moschelite (HgI); PBEsol+D3(BJ) (remark: doubtful: it relaxed to a cell whose proportions differ from the given one's by over 8%; without LO-TO splitting); highest zone-center phonon frequency: 204 cm⁻¹ [observed: highest zone-centre phonon 194 cm⁻¹ (Raman and infrared spectroscopy)]
trigonal Al<sub>3</sub>NP<sub>2</sub> [P3m1, #156], -3% biaxial strain in the (0001) plane; SevenNet-l3i5+D3(BJ) (machine-learned potential) (remark: without LO-TO splitting); highest zone-center phonon frequency: 626 cm⁻¹
tetragonal CdF<sub>2</sub> [P4<sub>2</sub>/mnm, #136]; PET-OMAD-S (machine-learned potential) (remark: without LO-TO splitting); highest zone-center phonon frequency: 449 cm⁻¹ [observed: CdF2 (Fm-3m): highest zone-centre phonon 315 cm⁻¹ (300 K, Raman scattering)]
tetragonal KInTe<sub>2</sub> [I4/mcm, #140]; PET-MAD-S 1.6 (machine-learned potential) (remark: without LO-TO splitting); highest zone-center phonon frequency: 185 cm⁻¹
TlIn3N4 [P3m1]; SevenNet-0 (machine-learned potential) (remark: without LO-TO splitting); highest zone-center phonon frequency: 528 cm⁻¹
trigonal ordered Sn<sub>0.5</sub>Si<sub>0.5</sub>O<sub>2</sub> [P-3m1, #164]; rigid-ion Morse (force field) (remark: without LO-TO splitting); highest zone-center phonon frequency: 1100 cm⁻¹
tetragonal Tc<sub>2</sub>Al [I4/mmm, #139], -0.75% uniaxial strain along [001]; PET-OMAD-S (machine-learned potential) (remark: without LO-TO splitting); highest zone-center phonon frequency: 355 cm⁻¹
CaZrO3 [P4mm]; DFT-PBE (remark: without LO-TO splitting); highest zone-center phonon frequency: 585 cm⁻¹